First-principles data

DFT (r2SCAN) gives LiIr2Sn2Ge2 in R-3m a K_0 of 130 GPa. DFT (r2SCAN) gives CaZrO3 in R3c a K_0 of 156 GPa. Experimentally, CaZrO3 (Pnma) has a bulk modulus of 154 GPa (high-pressure diffraction).